| formula | symmetry | system | theory | result | observed |
|---|---|---|---|---|---|
| LaNiO3 | R-3c | - | PBEsol | average volume per atom 11 Å^3/atom | volume = 11.30 Å³/atom (diffraction) |
| CaB2C16 | Cm | (001) surface | r2SCAN | surface energy σ 0.6 J m⁻² | - |
| YMoN$_{2}$ | Pnma | (103) surface plane | r2SCAN | surface energy σ 1.8 J m⁻² | - |
| RuSb$_{2}$O$_{6}$ | P4$_{2}$/mnm | - | r2SCAN | enthalpy of formation -1.3 eV per atom | - |
| chalcopyrite AIS | - | - | GLLB-SC | calculated minimum direct gap minus fundamental gap from GLLB-SC 0.00 eV | - |
| LaZn$_{2}$Si$_{2}$ | I4/mmm | - | r2SCAN | net magnetic moment μ 0.0 μB/atom | - |
| MnAlSi | P4/nmm | - | r2SCAN | bulk modulus B 187 GPa | - |
| Ta$_{2}$IrB$_{2}$ | P4/mbm | (201) surface plane | r2SCAN | WF 4.6 eV | - |